Calculated properties

- CoPd<sub>3</sub>Si<sub>4</sub> in Pm, substitutional gold on the cobalt site, 1-in-4 replacement: HSE06 average DOS within approximately ±0.4 eV of the Fermi level 0.217 states/eV per atom
- AgCu<sub>8</sub>In<sub>3</sub> in P3m1, neutral indium vacancy (next to 12 Cu and 4 In), 36-atom simulation cell: PBEsol average DOS within approximately ±0.4 eV of the Fermi level 0.352 states/eV per atom
- NbMo<sub>5</sub> in C2/m: r²SCAN average DOS within approximately ±0.4 eV of the Fermi level 0.546 states/eV per atom
- gupeiite (triiron silicide): HSE03 average DOS within approximately ±0.4 eV of the Fermi level 0.631 states/eV per atom, electron spin polarization in an energy window around E<sub>F</sub> -62.11 %, largest local magnetic moment (spin contribution) 2.887 μ_B [experiment: ordered moment 1.35 μB (DO3 ordered, for Fe, polarized neutron diffraction)]
- Sc<sub>2</sub>GeN in R-3m, neutral antisite germanium on the nitrogen sublattice, 28-atom simulation cell: TM average DOS within approximately ±0.4 eV of the Fermi level 0.295 states/eV per atom
- Sr3Zn8Ga3 in P-1: r²SCAN average DOS within approximately ±0.4 eV of the Fermi level 0.385 states/eV per atom
- Nb<sub>2</sub>MoAl<sub>3</sub>N<sub>6</sub> in P3m1, neutral interstitial hydrogen, 48-atom simulation cell: r²SCAN (remark: doubtful: the cells may differ in a second way, such as a distortion that only some of them made, so their differences needn't come from the stated change) average DOS within approximately ±0.4 eV of the Fermi level 0.344 states/eV per atom
- HfTiSn in P-62m: LDA average DOS within approximately ±0.4 eV of the Fermi level 0.743 states/eV per atom
- ZrTi<sub>5</sub>C<sub>6</sub> in P4/mmm, substitutional boron on the carbon site (site 3 of 4), 1-in-24 replacement: r²SCAN+D3(BJ) average DOS within approximately ±0.4 eV of the Fermi level 0.149 states/eV per atom
- Zr7TiN8 in P4/mmm, Hf substituting for Zr (site 2 of 3), 1 in 14: HISS average DOS within approximately ±0.4 eV of the Fermi level 0.272 states/eV per atom
- Pd<sub>2</sub>Ge in P31m, substitutional gold on the palladium site (11-fold site), 1-in-18 replacement: HSE06 average DOS within approximately ±0.4 eV of the Fermi level 0.150 states/eV per atom
- Hf2NbVN4 in Cm: r²SCAN average DOS within approximately ±0.4 eV of the Fermi level 0.249 states/eV per atom